cubic Pd₃Sn [#225] by r²SCAN → average volume per atom 16.1 Å3/atom; vs lab value: Pd3Sn (Pm-3m): volume 15.61 Å³/atom (diffraction)
monoclinic Fe₅Co₃NiPd [#8], under uniaxial strain of -0.75% in the [010] direction by SevenNet-0 (machine-learned potential) → average volume per atom 11.8 Å3/atom
tetragonal Ba₂Ag₄InPb₃ [#115] by PBEsol → average volume per atom 27.1 Å3/atom
rhombohedral Si₂C₃ [#160], under 6 GPa by r2SCAN+rVV10 (remark: doubtful: the cells may differ in a second way, such as a distortion that only some of them made, so their differences needn't come from the stated change) → average volume per atom 9.1 Å3/atom
Zr10CrW [P-1], +1.6% biaxial strain in the (001) plane by PBEsol → average volume per atom 20.9 Å3/atom
Fe6BSi2 [P-62m], +3% biaxial strain in the (0001) plane by PET-OMat-S (machine-learned potential) → average volume per atom 11.0 Å3/atom
AuHg2AlS4 [I-42m] by PET-OMat-S (machine-learned potential) → average volume per atom 24.0 Å3/atom
rhombohedral YFeO₃ [#167] by PET-OMat-S (machine-learned potential) → average volume per atom 11.7 Å3/atom; vs lab value: YFeO3 (Pnma): volume 11.19 Å³/atom (diffraction)
tetragonal La₂RhPt₃Sn₄ [#115], under 6 GPa by PET-OMat-S (machine-learned potential) → average volume per atom 21.7 Å3/atom
monoclinic RbNbP₂O₈ [#12] by PBEsol → average volume per atom 16.0 Å3/atom
Hf2Co3NiSi4 [P-4m2] by PET-OMat-S (machine-learned potential) → average volume per atom 13.4 Å3/atom
rhombohedral Co₄Cu₃ [#166] by r²SCAN → average volume per atom 11.0 Å3/atom
AuGeSb [F-43m], +3% uniaxial strain along [110] by MS2 → average volume per atom 22.9 Å3/atom
tetragonal V₅MnFe₄ [#123], biaxially strained by -1.5% in the (001) plane by CHGNet 0.3.0 (machine-learned potential) → average volume per atom 11.8 Å3/atom
tetragonal Ti₂Nb₃Ru₅ [#123] by vdW-DF3-opt1 → average volume per atom 15.0 Å3/atom
trigonal Ga₄Al₂PSb₅ [#156] by PBEsol → average volume per atom 27.2 Å3/atom
hexagonal La₃CuSnS₇ [#173] by HSE06 → average volume per atom 23.5 Å3/atom
hexagonal LaCuPb [#186], biaxially strained by -0.75% in the (101̄0) plane by r²SCAN → average volume per atom 25.2 Å3/atom
In6P4AsSb [P3m1], at 1.5 GPa by mBEEF → average volume per atom 27.0 Å3/atom
monoclinic CuAgBiF₈ [#8], under uniaxial strain of -2.25% in the [100] direction by PBEsol → average volume per atom 14.9 Å3/atom
tetragonal IrCoAl₂ [#123] by r²SCAN → average volume per atom 12.4 Å3/atom
cubic Sc₄SiTe₃ [#221] by GAM → average volume per atom 24.4 Å3/atom
tetragonal Au₂CuPbTe₄ [#121] by HSE06 → average volume per atom 31.0 Å3/atom
monoclinic In₂Al₄PSb₅ [#8], biaxially strained by -2.4% in the (001) plane by PBEsol → average volume per atom 28.4 Å3/atom
monoclinic C₅FeO₅ [#15], biaxially strained by -1% in the (001) plane by rVV10 → average volume per atom 15.0 Å3/atom; vs lab value: unstrained C5FeO5 (C2/c): volume 16.01 Å³/atom (diffraction)
hexagonal Fe₃AlGe₂ [#191], ferromagnetic by PBEsol → average volume per atom 13.9 Å3/atom
cubic MgBr₂ [#225] by rVV10 → average volume per atom 26.6 Å3/atom
ClI [P21/c] by vdW-DF → average volume per atom 38.8 Å3/atom
monoclinic Co₂Ni₃Pd₃ [#10], under uniaxial strain of +2% in the [010] direction by SevenNet-l3i5 (machine-learned potential) → average volume per atom 12.8 Å3/atom
LiCu2TaSeS3 [Cm] by r²SCAN → average volume per atom 23.3 Å3/atom
orthorhombic In₄P₂AsSb [#25] by LDA → average volume per atom 27.7 Å3/atom
tetragonal IrTi₄Al₅ [#123] by PET-MAD-S 1.6 (machine-learned potential) → average volume per atom 15.7 Å3/atom